| compound | symmetry | case | method | remark | result | experiment |
|---|---|---|---|---|---|---|
| Mg2BeS3 | Cc | - | PBEsol | without LO-TO splitting | highest phonon wavenumber at q = 0 (without LO–TO splitting) 519 cm-1 | - |
| ordered Ta1.5Nb0.5W3Co | #71 | - | r2SCAN | - | volume per atom 16 Å³ per atom | - |
| GeZr2S3Se3 | #156 | - | rVV10 | - | second-order elastic constant C44 8.78 GPa; Poisson's ratio (Voigt–Reuss–Hill average) 0.274 | - |
| VMgI4 | #166 | - | HSE06+D3(BJ) | - | lowest optical phonon frequency at Γ (imaginary shown as negative) 21.83 cm-1 | - |
| ordered Ga0.2Al0.8As0.6P0.4 | #160 | - | r2SCAN | - | formation enthalpy -0.6 eV/atom | - |
| ordered Mg0.25Hg0.375Zn0.375Te | #156 | - | PBEsol | doubtful: the gap is so narrow that the bands may be crossed or inverted | calculated minimum direct band gap 0.143 eV | - |
| NbSi2C3 | #44 | - | HSE06 | - | volume per atom 11 Å³ per atom | - |
| rock-salt gallium nitride | #225 | (110) in-plane biaxial strain of +1.5% | PET-OMat-S (machine-learned potential) | without LO-TO splitting | highest phonon wavenumber at q = 0 (without LO–TO splitting) 196 cm-1 | unstrained GaN (F-43m): highest zone-centre phonon 552 cm⁻¹ |
| SnTiS4 | #156 | (0001) in-plane biaxial strain of -3% | rVV10 | - | E(ε) − E(0) 19.91 meV/atom; mean biaxial stress (tension positive) -5.103 GPa | - |
| SrCu2GeS3Se | P1 | - | r2SCAN | - | S-wave velocity of the polycrystalline material 2.143 km s⁻¹; elastic Debye temperature θD 254.7 K | - |
| chalcostibite copper antimony disulfide | - | +3.6% [100] uniaxial strain | PET-OMat-S (machine-learned potential) | - | lowest optical phonon frequency at Γ (imaginary shown as negative) 36.14 cm-1 | - |
| Cs2P2SO5 | #44 | - | PBEsol | - | lowest optical phonon frequency at Γ (imaginary shown as negative) -49.78 cm-1; ε∞ (isotropic average) 2.447; static refractive index n(0) averaged over directions 1.564 | - |